DFT results

DFT (r2SCAN) gives tetragonal BCCo2Pt2Y4 (I4/mmm) a mean atomic volume of 18 Å3/atom.
DFT (PBEsol) gives tetragonal Al3Mn4Si (P4/mmm) (+2.25% biaxial strain in the (001) plane) a mean atomic volume of 12 Å3/atom.
hybrid DFT (HSE06) predicts that NbNiCuIn (F-43m) has a mean atomic volume of 15 Å3/atom.
MACE-MPA-0+D3(BJ) (machine-learned potential) predicts that monoclinic AlBiSe3 (C2/m) has a mean atomic volume of 28 Å3/atom.
vdW-DF2 gives monoclinic ordered Pd5Zn0.5Hg0.5 (C2/m) a mean atomic volume of 17 Å3/atom.
DFT (r2SCAN) predicts that orthorhombic Ag3AuCa4P4 (Imm2) has a mean atomic volume of 21 Å3/atom.
r2SCAN+D3(BJ) gives zinc-blende gallium(III) antimonide a mean atomic volume of 28 Å3/atom.
PBEsol+D3(BJ) gives delafossite silver indium oxide (R-3m) a mean atomic volume of 15 Å3/atom. In the lab, AgInO2 (R-3m) shows a volume of 14.63 Å³/atom (diffraction).